compound & space group & case & observed & theory & volume [A^3/atom] \\
\hline
NbWMo$_{2}$ & Fm$\bar{3}$m, No. 225 & - & - & r²SCAN & 16.2 \\
B$_{2}$NP & Amm2, No. 38 & -4.5% uniaxial strain along [100] & - & LDA & 10.0 \\
Co$_{2}$HfSi$_{2}$ & I4/mmm, No. 139 & - & - & rev-vdW-DF2 & 13.2 \\
hexagonal tantalum diboride & - & - & volume = 8.93 Å³/atom (diffraction) & optB86b-vdW & 9.2 \\
half-Heusler lithium zinc phosphide & - & at 4 GPa & LiZnP (F-43m) at ambient pressure: volume = 16.08 Å³/atom (diffraction) & PBEsol+D3(BJ) & 14.0 \\
AlCu & R$\bar{3}$m, No. 166 & - & AlCu (C2/m): volume = 14.03 Å³/atom (diffraction) & LDA & 12.8 \\
D022 tantalum trialuminide & - & - & volume = 15.75 Å³/atom (293 K, diffraction) & GGA-PBE & 16.0 \\
NaMgAs & P4/nmm, No. 129 & - & volume = 23.18 Å³/atom (diffraction) & GGA-PBEsol & 22.7 \\
stishovite (SiO2) & P42/mnm & at 5 GPa & SiO2 (P42/mnm) at ambient pressure: volume = 7.76 Å³/atom (diffraction) & PET-MAD-S 1.6 (machine-learned potential) & 7.7 \\
Sn$_{2}$GeSi & P$\bar{4}$m2, No. 115 & +2% uniaxial strain along [001] & - & LDA & 26.8 \\
CaF2 & Fm-3m & - & volume = 13.59 Å³/atom (diffraction) & GGA-PBEsol & 13.3 \\
gallium monoarsenide & - & -3% biaxial strain in the (111) plane & unstrained GaAs (F-43m): volume = 22.59 Å³/atom (diffraction) & bond-order (force field) & 21.8 \\